Calculated properties

MgWO4 (magnesium wolframate) (C2/c) | r2SCAN+rVV10 | calculated least direct gap 4.23 eV | calculated band gap with spin-orbit coupling 4.21 eV; vs experiment: MgWO4 (P2/c): band gap 4.95 eV (77 K, excitation threshold of thermally stimulated luminescence); MgWO4 (wolframite, monoclinic, P2/c): band gap 4.06 eV
CdTe (cadmium(II) telluride) (R-3m) | HSE06 | calculated least direct gap 1.78 eV | calculated band gap with spin-orbit coupling 1.47 eV | calculated least direct gap with spin-orbit coupling 1.48 eV; vs experiment: CdTe (F-43m): band gap 1.4 eV (p-type electrode); CdTe (phase not stated): band gap 1.5 eV (rounded value)
Cs2NpCl4F2 (I4/mmm) | r2SCAN+U | calculated least direct gap 2.63 eV | calculated band gap with spin-orbit coupling 2.39 eV
C6H4CdN4S2 (P21/m) | HSE06 | calculated least direct gap 3.69 eV | calculated band gap with spin-orbit coupling 3.61 eV
PrH2I (R-3m) | r2SCAN+rVV10 (remark: 4f levels left out) | calculated least direct gap 2.28 eV | calculated band gap with spin-orbit coupling 2.00 eV | calculated least direct gap with spin-orbit coupling 2.22 eV
GaRh5S8 (F-43m) | HSE06 | calculated least direct gap 0.64 eV
ZnMnCr4S8 (F-43m) | HSE06 | calculated least direct gap 1.85 eV
Rh2Se3 (R-3c) | HSE06 | calculated least direct gap 0.65 eV | calculated band gap with spin-orbit coupling 0.24 eV | calculated least direct gap with spin-orbit coupling 0.58 eV